Computed values

With r²SCAN+D3(BJ), we obtain for Hf2ZrSSe5 (Cm) a G$_{H}$ of 24.46 GPa, an E$_{Hill}$ of 59.37 GPa, a frequency of the highest optical mode at Γ in the computed cell of 293.8 cm-1, a ΔH$_{mix}$ relative to Hf$_{3}$SSe$_{5}$ (Cm) and Zr$_{3}$SSe$_{5}$ (Cm) of -0.867 meV per atom and an isotropic Poisson ratio (VRH) of 0.214.

With PBE, we obtain for Hf$_{4}$Ni$_{4}$SiGe$_{3}$ (P-43m, No. 215) a directionally averaged hole effective mass (harmonic mean) of 0.535 m0, a frequency of the highest optical mode at Γ in the computed cell of 306.8 cm-1 and a ΔH$_{mix}$ relative to HfNiSi (F-43m) and HfNiGe (F-43m) of 0.109 meV per atom.

Calculations on an In$_{3}$P$_{2}$As(100) slab (Imm2, No. 44) (6.3 Å thin film) with r²SCAN+D4 yield a CBM depth below vacuum of 4.5 eV.

Experiment gives AlP (F-43m) a band gap of 2.42 eV (298 K). Calculations on zinc-blende AlP with RPBE yield a computed widest gap in the density of states around E$_{F}$ of 1.768 eV and a computed gap between the highest occupied and lowest unoccupied levels of 1.768 eV.

With MS2, we obtain for ReSTe (P6$_{3}$mc, No. 186) a near-Fermi-level density of states (DOS, window half-width ≈ 0.2 eV) of 0.756 states/eV per atom.

With LDA, we obtain for the (110) surface of NaTlGeF6 (F-43m) (8.8 Å film) a VBM depth below vacuum of 7.9 eV.

In experiments on NaTaO3 (orthorhombic perovskite, Pnma), the formation enthalpy is -1378 kJ/mol (powder, 298 K, oxide melt solution calorimetry with thermochemical cycle). With r²SCAN, we obtain for NaTaO3 (R3c) (remark: doubtful: it includes the strain energy of another functional's geometry) a heat of formation of -2.9 eV per atom.

With SevenNet-0 (machine-learned potential), we obtain for Cu$_{2}$InAlO$_{4}$ (P-6m2, No. 187) a single-crystal elastic constant C44 of 15.96 GPa.

Calculations on Ti3Co3GeSi2 (P-62m) with LDA yield a near-Fermi-level density of states (DOS, window half-width ≈ 0.4 eV) of 0.698 states/eV per atom.

Calculations on Pb$_{2}$PF (R-3m, No. 166) with PBE yield a near-Fermi-level density of states (DOS, window half-width ≈ 0.2 eV) of 0.033 states/eV per atom.

Calculations on Fe$_{2}$PtPd (Pmmm, No. 47) with EAM (force field) yield a wavenumber of the lowest-lying optical phonon at the Brillouin zone centre (negative if imaginary) of 81.76 cm-1.

With MACE-MPA-0 (machine-learned potential), we obtain for W$_{3}$Mo$_{2}$Ru (Amm2, No. 38) (remark: doubtful: the cell and its end members may not have kept one structure) a ΔH$_{mix}$ relative to WMo (Amm2) and WRu (Amm2) of 83.64 meV per atom.

Calculations on Mg$_{3}$Cd$_{5}$S$_{8}$ (Pm, No. 6) with LDA yield an average nearest-neighbor distance around Cd (CN = 4) of 2.495 Å.

With LDA, we obtain for a Ga dopant on an Al site (site 3 of 3) in Al$_{3}$BAs$_{4}$ (R3m, No. 160) (site fraction 1/12) a computed widest gap in the density of states around E$_{F}$ of 0.417 eV and a computed gap between the highest occupied and lowest unoccupied levels of 0.417 eV.

In the lab, GaTe0.5Se0.5 (alloy, monoclinic, C2/m) shows a band gap of 1.8 eV (nanostructure, photoluminescence). Calculations on a two-dimensional (2D) nanosheet of Ga$_{2}$TeSe (R3m, No. 160) (1L nanosheet) with PBE0@PBE yield a computed energy band gap of 2.6 eV.

With PBE+D3(BJ), we obtain for Sb6SSe2Te6 (Cm) an avg. interlayer spacing of 9.693 Å.